DFT results

Q: What does DFT (r2SCAN) give for tetragonal AlMoNb2 (P42/mmc) (at the lattice parameters of V2MoAl)?
A: The mean density of states in a window of roughly ±0.2 eV centred on EF is 0.905 states/eV per atom.

Q: What does DFT (r2SCAN) give for rhombohedral BiLa6Se12 (R-3)?
A: The formation energy from the elements is -1.8 eV per atom.

Task: estimate the revTPSS result for tetragonal NiSiP2 (P-4m2).
Answer: formation energy from the elements -0.2 eV per atom

Task: estimate the DFT (r2SCAN) result for cubic In4PBi3 (P-43m) (at the lattice parameters of In4AsBi3).
Answer: calculated electronic band gap 0.0 eV

Q: What does hybrid DFT (HSE06) give for orthorhombic ordered MgS0.25Se0.5Te0.25 (Pmm2)?
A: The softest optical mode frequency at q = 0 (negative if unstable) is 52.86 cm⁻¹.

Q: What does hybrid DFT (HSE06) give for InNiF6 (R-3) (+1.5% uniaxial strain along [0001]) (remark: doubtful: the run may have ended in a false, metastable or unconverged electronic or spin state)?
A: The calculated electronic band gap is 2.0 eV.

Q: What does hybrid DFT (HSE06) give for orthorhombic InZn3Ag4La2 (Amm2)?
A: The calculated electronic band gap is 0.0 eV.

In the lab, Y2Ge2O7 (P41212) shows a volume of 13.02 Å³/atom (diffraction).
Task: estimate the DFT-PBEsol result for monoclinic yttrium pyrogermanate (P21/m).
Answer: V/N 14 Å^3/atom

Task: estimate the DFT-PBEsol result for orthorhombic PbCdCu2S2Se2 (Fmm2) (remark: without LO-TO splitting).
Answer: ω_max(Γ) 286 cm⁻¹

Q: What does DFT (r2SCAN) give for hexagonal Al6Zn2Co (P-62m)?
A: The formation energy from the elements is -0.1 eV per atom.

Q: What does MS-PBEl give for CaCuMgSi2 (I-4m2)?
A: The V/N is 19 Å^3/atom.

Q: What does HISS+SOC give for monoclinic SnThCs2S4 (P2/m)?
A: The calculated minimum direct energy gap is 2.391 eV.

Q: What does DD-r2SCANH give for tetragonal InCuBe2Te4 (I-42m)?
A: The calculated minimum direct energy gap is 2.166 eV.

Task: estimate the DFT (r2SCAN) result for trigonal AlGa2BSb4 (P3m1) (remark: metallic, and in good metals electrons carry most of the heat; the lattice part leaves out scattering by electrons, so may be too high).
Answer: softest optical mode frequency at q = 0 (negative if unstable) 40.09 cm⁻¹, directionally averaged lattice thermal conductivity κL at 300 K 17.75 W/mK, κph(300 K) perpendicular to the c axis 19.94 W/mK and average lattice thermal conductivity of the isotopically pure crystal at 300 K 18.29 W/mK

In experiments on unstrained PtV (P4/mmm), the volume is 14.08 Å³/atom (diffraction).
Task: estimate the LAK result for B19 PtV (Pmma) (uniaxially strained by +4.5% along [001]).
Answer: V/N 15 Å^3/atom

Task: estimate the DFT-PBEsol result for tetragonal Al5Co2Ru3 (P4/mmm).
Answer: electrical resistivity at 300 K 10 uOhm cm

Task: estimate the DFT-PBEsol result for tetragonal Bi2PbCd (I-42d).
Answer: formation energy from the elements 0.2 eV per atom

Task: estimate the DFT-PBEsol result for TaW2N3 (R32).
Answer: V/N 10 Å^3/atom

Experimentally, unstrained ZnTe (cubic, F-43m) has a band gap of 2.25 eV (300 K).
Q: What does hybrid DFT (HSE06) give for cubic zinc telluride (F-43m) (sheared by +0.75% between the [110] and [001] axes)?
A: The calculated electronic band gap is 2.2 eV.

Task: estimate the DFT-PBEsol result for tetragonal Cu2LuLaO2Se2 (P4mm) (-2.4% [100] uniaxial strain, lateral dimensions fixed).
Answer: strain-induced change in total energy 5.566 meV atom⁻¹ and applied uniaxial stress (σ > 0 for tension) -4.618 GPa

Q: What does DFT-PBEsol give for monoclinic Ga3Cd3Sb3Se2S (Cm) (remark: doubtful: it relaxed to a cell whose proportions differ from the given one's by over 8%)?
A: The transverse elastic wave velocity in the polycrystal is 2.088 km s⁻¹ and the elastic Debye temperature θD is 229.5 K.

In the lab, BiSI (Pnma) shows a formation enthalpy of -116.3 kJ/mol (powder, 298 K, decomposition pressure measurements).
Task: estimate the PET-OMAD-S+D3(BJ) (machine-learned potential) result for monoclinic bismuth sulfoiodide (C2/m).
Answer: formation energy from the elements -0.7 eV per atom

Task: estimate the DFT-PBEsol result for InGa6P5As2 (R3m) (-2.25% uniaxial strain along [11-20]).
Answer: strain-induced change in total energy 4.240 meV atom⁻¹ and applied uniaxial stress (σ > 0 for tension) -2.837 GPa

Experiment gives unstrained GeO2 (P42/mnm) a volume of 9.23 Å³/atom (diffraction).
Q: What does PBEsol+D3(BJ) give for rutile germanium dioxide (uniaxially strained by +0.8% along [001])?
A: The V/N is 9 Å^3/atom.

Q: What does mBEEF give for rhombohedral Al3LuO6 (R3)?
A: The V/N is 10 Å^3/atom.

Q: What does DFT-PBEsol give for cubic copper(I) tetracyanoborate (P-43m) (-1.6% isotropic strain within the (001) plane)?
A: The softest optical mode frequency at q = 0 (negative if unstable) is 86.12 cm⁻¹, the average high-frequency dielectric constant is 3.278, the mean long-wavelength refractive index is 1.810 and the signed birefringence (nε − nω) is 0.034.

Q: What does DFT (r2SCAN) give for monoclinic ordered CuGe2Sb0.5As2.5 (Cm)?
A: The calculated density is 5.507 g cm⁻³, the mean nearest-neighbor separation is 2.396 Å, the lattice constant a is 6.977 Å, the lattice parameter b is 12.03 Å, the c is 6.977 Å and the β angle of the conventional unit cell is 109.8 °.

Q: What does rVV10 give for 1T-niobium diselenide (P-3m1) (+1.5% [1-100] uniaxial strain, lateral dimensions fixed)?
A: The mean density of states in a window of roughly ±0.2 eV centred on EF is 0.672 states/eV per atom, the mean magnitude of the group velocity on the Fermi surface is 4.085 10⁵ m/s, the strain-induced change in total energy is 1.770 meV atom⁻¹ and the applied uniaxial stress (σ > 0 for tension) is 1.626 GPa.

Task: estimate the r2SCAN+D3(BJ) result for CdI2-type hafnium diselenide (+0.75% isotropic strain within the (0001) plane).
Answer: V/N 25 Å^3/atom

Task: estimate the PBEsol+DMFT result for La2Cr4SiGe3C2 (I4mm).
Answer: largest lasting magnetic moment of any d shell in the paramagnetic regime 1.068 μB, largest instantaneous d-shell magnetic moment 2.198 μB and quasiparticle mass enhancement factor m*/mb 2.155

Experimentally, unstrained NbN (P63/mmc) has a volume of 10.55 Å³/atom (diffraction).
Q: What does DFT (LDA) give for delta′-NbN (P63/mmc) (+0.8% uniaxial strain along [0001])?
A: The V/N is 10 Å^3/atom.

Task: estimate the r2SCAN+D3(BJ)-ATM result for rhombohedral GaPtMg2O6 (R3).
Answer: mean density of states in a window of roughly ±0.4 eV centred on EF 0.439 states/eV per atom